DFT results

DFT-PBE gives a (010) slab of SnGeSTe (Cm, #8) (4.2 Å thin film) a calculated smallest direct gap of 1.334 eV.

Measurements on bulk SiC (3C, F-43m) find a smallest direct gap of 6.0 eV (298 K). HSE06@PBE gives the (110) surface of 3C-SiC (F-43m) (13.9 Å film, hydrogen-capped) a calculated smallest direct gap of 2.681 eV.

DFT-r2SCAN gives Ga2BSbAs2 (P3m1) a calculated smallest direct gap of 1.023 eV.

HSE06@PBE predicts that a (010) slab of ottemannite Sn<sub>2</sub>S<sub>3</sub> (7.6 Å thin film) has a calculated smallest direct gap of 2.515 eV.

DFT-PBEsol gives the (11-20) surface of Zn2SSe (P3m1) (7.8 Å film) a calculated smallest direct gap of 2.423 eV.

PBE0@PBE gives In2SeS (R3m) a calculated smallest direct gap of 1.714 eV.

rev-vdW-DF2 predicts that Mo<sub>4</sub>S<sub>5</sub>SeTe<sub>2</sub> (Cm, #8) has a calculated smallest direct gap of 0.930 eV.

HSE06@PBE gives the (11-20) surface of YAlO3 (R-3c) (10.6 Å film) a calculated smallest direct gap of 5.641 eV.

HSE03 predicts that a two-dimensional crystal of PbGeBr<sub>2</sub>I<sub>2</sub> (P2/m, #10) (thickness 1 layer) has a calculated smallest direct gap of 3.091 eV.

HSE06@PBE gives a two-dimensional crystal of SrSbSe<sub>3</sub> (R-3, #148) (N = 2 layers) a calculated smallest direct gap of 2.387 eV.

When bulk SnO2 (P42/mnm) is measured, the band gap is 3.59 eV. DFT-PBEsol gives a (110) slab of rutile SnO<sub>2</sub> (P4<sub>2</sub>/mnm, #136) (16.8 Å thin film) a calculated smallest direct gap of 0.782 eV.

HSE06@PBE predicts that a two-dimensional crystal of In<sub>4</sub>Se<sub>3</sub>S (Cm, #8) (N = 2 layers) has a calculated smallest direct gap of 1.780 eV.

DFT-PBE gives a (10-10) slab of LiBaBi (P-62m, #189) (7.3 Å thin film) a calculated smallest direct gap of 0.431 eV.

Measurements on bulk ZnTe (F-43m) find a band gap of 2.26 eV (298 K). DFT-PBE gives a (110) slab of zinc blende ZnTe (4.3 Å thin film) a calculated smallest direct gap of 2.578 eV.

DFT (LDA) gives a (11-20) slab of Al<sub>2</sub>PSb (R3m, #160) (10.3 Å thin film) a calculated smallest direct gap of 0.810 eV.

HSEsol gives a (11-20) slab of PbSnSSe (R3m, #160) (4.2 Å thin film) a calculated smallest direct gap of 2.022 eV.